We ran DSH on MgZnGeSe4 in I-4 (on the lattice of ZnCdGeSe4) and found that its calculated minimum direct band gap is 3.413 eV.
We ran PET-OMat-S (machine-learned potential) on VCr3B2 in Fmm2, #42 and found that its atomic volume is 9.7 Å^3/atom.
When CsKPbF6 in P3m1, #156 ((0001) plane strained biaxially by -2%) is calculated with DFT-r2SCAN, the static dielectric constant is 11.9.
We ran DFT-HSE06 on In2GaNSb2 in P3m1 (+1.5% biaxial strain in the (11-20) plane) and found that its calculated band gap E_g is 0.00 eV.
When CdI2-type CaI2 is calculated with PET-MAD-S 1.6+D3(BJ) (machine-learned potential), the maximum zone-centre vibrational frequency of the computational cell is 206.8 cm⁻¹.
When Pb2HgS3 in C2/m, #12 is calculated with SevenNet-l3i5 (machine-learned potential), the E_form is -0.36 eV/atom.
When Rb2ZnCl4 in I4/mmm, #139 is calculated with vdW-DF-cx, the compression modulus is 27 GPa.
We ran optPBE-vdW on Si-III ((110) plane strained biaxially by +1.5%) and found that its atomic volume is 19.2 Å^3/atom. Measurements on unstrained Si (Ia-3) find a volume of 18.26 Å³/atom (diffraction).
We ran DFT-r2SCAN on SrRuTeO6 in P312, #149 (at 10 gigapascals) and found that its net spin moment is 0.22 μ_B/atom.
We ran DFT-HSE06 on Al4N3P in Pm, #6 ((001) plane strained biaxially by +1.5%) (remark: without LO-TO splitting) and found that its highest phonon wavenumber at q = 0 (without LO–TO splitting) is 719 cm⁻¹.
When Co2FePd5 in I4/mmm, #139 is calculated with DFT (LDA), the net spin moment is 1.06 μ_B/atom.
When AgTlTe in Pnma, #62 is calculated with DFT-r2SCAN, the compression modulus is 39 GPa.
When AgNCO in P21/m, #11 is calculated with rev-vdW-DF2 (remark: without LO-TO splitting), the highest phonon wavenumber at q = 0 (without LO–TO splitting) is 2216 cm⁻¹. As measured, it has a highest zone-centre phonon of 2152 cm⁻¹ (powder, FT-IR absorption).
We ran DFT-r2SCAN on CuCd2GaSe4 in I-4 (-3.6% biaxial strain in the (110) plane) and found that its atomic volume is 24.1 Å^3/atom.
When BaLaFeO4 in I4mm, #107 is calculated with PBEsol+SOC (remark: doubtful: the result may owe much to the strain of another method's geometry), the net spin moment is 0.55 μ_B/atom.
When ReNiPdSe6 in P312, #149 (at the lattice parameters of MnNiPdSe6) is calculated with DFT (LDA), the electronic density of states near the Fermi level (within about 0.2 eV) is 0.787 states/eV per atom.